Calculated properties

PBE predicts that rock-salt MgSe [Fm-3m, No. 225] has a mean atomic volume of 20.8 A^3/atom.

EAM (force field) gives Fe7PtPd6 [P4/mmm, No. 123] ((001) biaxial strain, ε = +0.75%) a mean atomic volume of 13.3 A^3/atom.

Experiment gives Na (Im-3m) at ambient pressure a volume of 37.71 Å³/atom (5 K, diffraction). PET-OMat-S (machine-learned potential) gives body-centered cubic Na (at 6 GPa) a mean atomic volume of 25.3 A^3/atom.

PBEsol predicts that PbGe3 [C2/m, No. 12] has a mean atomic volume of 27.0 A^3/atom.

LDA predicts that ordered Si0.5Ge0.25Sn0.25 [R3m, No. 160] (-1.5% axial strain in the [11-20] direction) has a mean atomic volume of 23.2 A^3/atom.

MACE-MPA-0 (machine-learned potential) gives Sn3SiGe4 [Cm] a mean atomic volume of 27.4 A^3/atom.

PBEsol gives MgZnO2 [Cm] (at 3 GPa) a mean atomic volume of 11.6 A^3/atom.

GFN1-xTB (tight binding) predicts that ZrTi5N6 [C2/m, No. 12] (-1.2% axial strain in the [100] direction) has a mean atomic volume of 9.2 A^3/atom.

PBE gives NaLiMn2S4 [Pmm2, No. 25] ((001) biaxial strain, ε = -0.5%) (remark: not the ground state) a mean atomic volume of 17.5 A^3/atom.

As measured, Mg0.5Cd0.5Ag (Fm-3m) has a volume of 18.29 Å³/atom (diffraction). PBEsol+D3(BJ) gives ordered Mg0.5Cd0.5Ag [Fm-3m, No. 225] a mean atomic volume of 16.9 A^3/atom.

GFN1-xTB (tight binding) gives Ge5Sn [P3m1] a mean atomic volume of 25.6 A^3/atom.

PET-OMAD-S (machine-learned potential) gives ordered Cd0.75Zn0.25S [P3m1, No. 156] ((0001) biaxial strain, ε = -1.2%) a mean atomic volume of 23.0 A^3/atom.